Simulation summary

Calculations on lutetium oxyselenide in #164 with GGA-PBEsol yield a relative permittivity εr (electronic contribution, averaged over directions) of 5.861, a n_avg (long-wavelength limit, mean over directions) of 2.421 and an optical anisotropy Δn (ne − no) of -0.024.

Calculations on Ba4SeS5 in #8 with r²SCAN yield a relative permittivity εr (electronic contribution, averaged over directions) of 5.520 and a n_avg (long-wavelength limit, mean over directions) of 2.349.

With HLE16, we obtain for Na3HF2 in #71 (uniaxially strained by -0.8% along [001]) a relative permittivity εr (electronic contribution, averaged over directions) of 1.833 and a n_avg (long-wavelength limit, mean over directions) of 1.354.

With AK13, we obtain for CaGa2Te4 in P-42m a relative permittivity εr (electronic contribution, averaged over directions) of 5.526 and a n_avg (long-wavelength limit, mean over directions) of 2.351.

With GGA-PBEsol, we obtain for CsSnTe3 in #2 (remark: doubtful) a relative permittivity εr (electronic contribution, averaged over directions) of 10.07 and a n_avg (long-wavelength limit, mean over directions) of 3.174.

With r²SCAN, we obtain for Ga2Al2BP5 in #160 ((10-10) in-plane biaxial strain of +1%) (remark: doubtful) a relative permittivity εr (electronic contribution, averaged over directions) of 8.745 and a n_avg (long-wavelength limit, mean over directions) of 2.957.

With HLE16, we obtain for K2ZrH6 in P-62m a relative permittivity εr (electronic contribution, averaged over directions) of 3.450, a n_avg (long-wavelength limit, mean over directions) of 1.857 and an optical anisotropy Δn (ne − no) of 0.294.

With AM05, we obtain for CdHOBr in #186 ((0001) in-plane biaxial strain of +3%) a relative permittivity εr (electronic contribution, averaged over directions) of 4.261, a n_avg (long-wavelength limit, mean over directions) of 2.064 and an optical anisotropy Δn (ne − no) of -0.077.

With GGA-PBEsol, we obtain for Zn2CdAl2Se6 in #1 a relative permittivity εr (electronic contribution, averaged over directions) of 6.674 and a n_avg (long-wavelength limit, mean over directions) of 2.583.

Calculations on Cs3RbPd2Te4 in #5 (P = 4 GPa) with r2SCAN+D3(BJ)-ATM (remark: doubtful) yield a relative permittivity εr (electronic contribution, averaged over directions) of 6.987 and a n_avg (long-wavelength limit, mean over directions) of 2.643.

Calculations on CaAl2Te4 in #125 ((001) in-plane biaxial strain of -0.5%) with GGA-PBEsol (remark: doubtful) yield a relative permittivity εr (electronic contribution, averaged over directions) of 8.864 and a n_avg (long-wavelength limit, mean over directions) of 2.977.

Calculations on alpha-tellurium dioxide in #92 with GGA-PBEsol yield a relative permittivity εr (electronic contribution, averaged over directions) of 6.026, a n_avg (long-wavelength limit, mean over directions) of 2.455 and an optical anisotropy Δn (ne − no) of 0.167. In experiments on TeO2 (P41212), the electronic permittivity is 5.38 (alpha, tetragonal paratellurite, single crystal, along c, 300 K, FT-IR reflectance), the refractive index is 2.27 (at 633 nm) and the size of the birefringence is 0.16 (paratellurite, single crystal, at 589 nm).